When Sn$_{2}$FeCa in Cmcm is calculated with DFT (PBEsol), the magnetization M is 0.00 Bohr magnetons per atom.
We ran rev-vdW-DF2 on LaIrGe2 in Cmcm and found that its calculated E$_{g}$ is 0.00 eV.
We ran HSEsol on Sn$_{2}$Zn$_{2}$Y in P4/nmm and found that its density of states within about 0.2 eV of the Fermi energy is 0.363 states/eV per atom.
We ran DFT-LDA on C$_{22}$H$_{18}$O$_{2}$ in P$\bar{1}$ (at 3 GPa) (remark: doubtful) and found that its hole effective mass m$_{h}$* harmonically averaged over directions is 3.127 m₀.
We ran r2SCAN meta-GGA on ordered Mg$_{0.25}$Cd$_{0.75}$Te$_{0.25}$Se$_{0.75}$ in R3m and found that its cell volume per atom is 29.8 Å3/atom.
When Al$_{4}$Ni$_{3}$Ru in P4/mmm is calculated with HSE06 hybrid DFT, the lowest optical phonon frequency at Γ (imaginary shown as negative) is 159.0 1/cm.
When LaCoBi2 in P4/nmm is calculated with WC, the magnetization M is 0.26 Bohr magnetons per atom.
When V$_{2}$KBr$_{6}$ in P$\bar{3}$1m (spins ferromagnetic) is calculated with SOGGA, the magnetization M is 0.56 Bohr magnetons per atom.
We ran SevenNet-0 (machine-learned potential) on BaBF5 in Pmn21 and found that its cell volume per atom is 14.4 Å3/atom.
We ran mBJ on NaInO2 in R-3m and found that its calculated smallest direct gap is 4.334 eV. Measurements on it find a band gap of 3.9 eV (rhombohedral delafossite, powder, diffuse reflectance spectroscopy).
We ran rMS-RPBEl on Sc$_{4}$La$_{2}$As$_{2}$S in Cm and found that its density of states within about 0.2 eV of the Fermi energy is 0.898 states/eV per atom.
When ordered Mg$_{0.5}$Zn$_{0.5}$Se in R3m (+2.4% biaxial strain in the (10-10) plane) is calculated with GW (G0W0@PBEsol), the calculated E$_{g}$ is 2.43 eV.
We ran r2SCAN meta-GGA on InRuNbSc in P4mm (-0.8% uniaxial strain along [100]) and found that its c is 7.894 angstrom, its theoretical density is 7.880 g/cm3, its mean nearest-neighbour distance is 2.797 angstrom, its shortest Nb–neighbor distance in the first coordination shell is 2.680 angstrom, its longest Nb–neighbour distance in the first coordination sphere is 2.680 angstrom and its average Poisson strain is 0.233 %.
We ran r²SCAN+rVV10 on MnKFrF$_{5}$ in Pmmm (remark: doubtful) and found that its conduction-band effective mass is 8.91 m₀.
We ran DFT (PBEsol) on NiW$_{5}$ in Cmmm and found that its lowest optical phonon frequency at Γ (imaginary shown as negative) is 66.16 1/cm.
We ran LC-ωPBE on Sr$_{4}$N$_{2}$HBr in R$\bar{3}$m and found that its calculated smallest direct gap is 7.988 eV.